DFT results

compound & symmetry & case & functional & theoretical energy band gap [eV] & lab value \\
\hline
LaPdSb & F-43m & on the lattice of ErPdSb & r²SCAN & 0.50 & - \\
cubic Ti$_{3}$GaB & #221 & - & HSE12 & 0.00 & - \\
tetragonal In$_{4}$AlSb$_{5}$ & #119 & - & HSE06 & 0.63 & - \\
Ba3SrCa4Sn4 & Pm & - & HSE06 & 0.63 & - \\
orthorhombic TaW$_{2}$MoAs$_{4}$ & #38 & constrained to the TaW$_{2}$MoP$_{4}$ lattice & HSE12s & 0.00 & - \\
tetragonal CoCu$_{2}$In & #123 & - & HSEsol & 0.00 & - \\
monoclinic CdN$_{6}$ & #5 & uniaxial ε_[100] = +2.4%, ε$_{⊥}$ = 0 & DD-r2SCANH & 4.87 & - \\
BC8 Si & - & +1.2% [111] uniaxial strain & HSEsol & 0.00 & unstrained Si (Ia-3): band gap = 0.03 eV (far-infrared transmission) \\